Within r2SCAN meta-GGA, HT-clinoenstatite magnesium metasilicate is found to have a strongest Raman line of 671 cm-1, a strongest Raman line percent of area of 21, a strongest Raman line efficiency of 14 ×10⁻⁹ per cm per sr, a total Raman efficiency of 67 ×10⁻⁹ per cm per sr and a mean electronic permittivity of 2.68. Experimentally, MgSiO3 (Pbca) has an electronic permittivity of 2.69 (along b, 60 K, polarised infrared reflectance).
Within r2SCAN+rVV10 and r2SCAN, tetragonal Cd2SSe (I-42d, No. 122) is found to have a strongest Raman line of 173 cm-1, a strongest Raman line percent of area of 21, a strongest Raman line efficiency of 59 ×10⁻⁹ per cm per sr, a total Raman efficiency of 280 ×10⁻⁹ per cm per sr and a mean electronic permittivity of 6.00.
cubic Co2MnSn (Fm-3m, No. 225) was studied in r2SCAN meta-GGA, where its strongest Raman line equals 221 cm-1.
Within r2SCAN meta-GGA, rhombohedral Al2As2O7Sr (R32, No. 155) is found to have a strongest Raman line of 471 cm-1, a strongest Raman line percent of area of 23, a strongest Raman line efficiency of 50 ×10⁻⁹ per cm per sr, a total Raman efficiency of 220 ×10⁻⁹ per cm per sr and a mean electronic permittivity of 2.94.
Within r2SCAN meta-GGA, orthorhombic As2Ca2Zn (Cmc2_1, No. 36) is found to have a strongest Raman line of 157 cm-1, a strongest Raman line percent of area of 27, a strongest Raman line efficiency of 900 ×10⁻⁹ per cm per sr, a total Raman efficiency of 3400 ×10⁻⁹ per cm per sr and a mean electronic permittivity of 9.19.
cubic K2O3Pb2 (I2_13, No. 199) was studied in r2SCAN meta-GGA, where its strongest Raman line equals 199 cm-1, its strongest Raman line percent of area equals 25, its strongest Raman line efficiency equals 730 ×10⁻⁹ per cm per sr, its total Raman efficiency equals 2900 ×10⁻⁹ per cm per sr and its mean electronic permittivity equals 4.68.
Within r2SCAN meta-GGA, BaSrHfZrO6 (P21) is found to have a strongest Raman line of 58 cm-1, a strongest Raman line percent of area of 28, a strongest Raman line efficiency of 53 ×10⁻⁹ per cm per sr, a total Raman efficiency of 190 ×10⁻⁹ per cm per sr and a mean electronic permittivity of 4.29.
iodosodalite (Al3INa4O12Si3) was studied in r2SCAN meta-GGA, where its strongest Raman line equals 447 cm-1, its strongest Raman line percent of area equals 35, its strongest Raman line efficiency equals 13 ×10⁻⁹ per cm per sr, its total Raman efficiency equals 36 ×10⁻⁹ per cm per sr and its mean electronic permittivity equals 2.35.